Simulation summary

Calculations on MgZn3O4 (Pmc21) with PET-MAD-S 1.6 (machine-learned potential) yield a V/N of 11.8 A^3/atom.

With r2SCAN, we obtain for Pd2MoTi3 (P-3m1, no. 164) (at a pressure of 16 GPa) a V/N of 14.4 A^3/atom.

Calculations on Pt3V5 (P-4m2, no. 115) with PBEsol yield a V/N of 13.7 A^3/atom.

Calculations on Sn4GeS4Se6 (P3m1, no. 156) (under uniaxial strain of +1.2% in the [0001] direction) with MACE-MPA-0+D3(BJ) (machine-learned potential) yield a V/N of 23.9 A^3/atom.

Calculations on HgCd2Mg3Te6 (Cm, no. 8) with HSE06 yield a V/N of 34.5 A^3/atom.

Calculations on PtCoRhTa (Pmmm, no. 47) (under uniaxial strain of -0.5% in the [001] direction) with PBEsol yield a V/N of 13.8 A^3/atom.

With r2SCAN, we obtain for SnNaSb (P63mc, no. 186) a V/N of 31.8 A^3/atom.

With PET-MAD-S 1.6+D3(BJ) (machine-learned potential), we obtain for AlSeCl (Pmmn, no. 59) (at a pressure of 1 GPa) a V/N of 20.8 A^3/atom.

With PBEsol, we obtain for Y2Hg2In (P4/mbm) (-3% biaxial strain in the (100) plane) a V/N of 24.1 A^3/atom.

Calculations on ZrBi2SnO6 (R3, no. 146) with HSE06 yield a V/N of 15.4 A^3/atom.

With PBEsol, we obtain for MgCdZn2O4 (Pm) (-1% biaxial strain in the (010) plane) a V/N of 12.8 A^3/atom.

With CHGNet 0.3.0 (machine-learned potential), we obtain for vacancy-ordered double perovskite cesium tellurium bromide a V/N of 40.0 A^3/atom. Experimentally, Cs2TeBr6 (Fm-3m) has a volume of 35.71 Å³/atom (diffraction).

Calculations on SiO2 (silica) (P6322, no. 182) (under uniaxial strain of -1.6% in the [11-20] direction) with SevenNet-l3i5 (machine-learned potential) yield a V/N of 16.0 A^3/atom. Measurements on unstrained SiO2 (P3221) find a volume of 12.55 Å³/atom (diffraction).

With r2SCAN, we obtain for Ni2CuSn3 (R-3c, no. 167) a V/N of 17.4 A^3/atom.

With r2SCAN, we obtain for Bi8Te3 (R-3m, no. 166) a V/N of 36.2 A^3/atom.

With r2SCAN, we obtain for CrB-type vanadium monoboride (Cmcm, no. 63) (under uniaxial strain of -3% in the [010] direction) a V/N of 8.8 A^3/atom. In the lab, unstrained VB (Cmcm) shows a volume of 9.43 Å³/atom (diffraction).